First-principles data

Calculations on In3GaO6 [R-3] with r²SCAN+rVV10 yield a V/N of 12 A^3/atom. Calculations on La3Cu3Bi4 [I-43d] with HSE yield a V/N of 26 A^3/atom. Calculations on orthorhombic Ag2SO4 with r²SCAN+rVV10 yield a V/N of 13 A^3/atom. As measured, it has a volume of 13.40 Å³/atom (diffraction). With r²SCAN, we obtain for MnNi4 [I4/m] a V/N of 11 A^3/atom. Calculations on Ti3P-type Nb3Si [P42/n] with r²SCAN yield a V/N of 17 A^3/atom. Experiment gives it a volume of 16.95 Å³/atom (diffraction). With r²SCAN+rVV10, we obtain for AgGaSnS4 [I-4] a V/N of 24 A^3/atom. Calculations on TiS [P63/mmc] with r²SCAN+rVV10 yield a V/N of 15 A^3/atom. When it is measured, the volume is 15.18 Å³/atom (diffraction). With HSEsol, we obtain for Zn2TeSe [P-4m2] a V/N of 25 A^3/atom.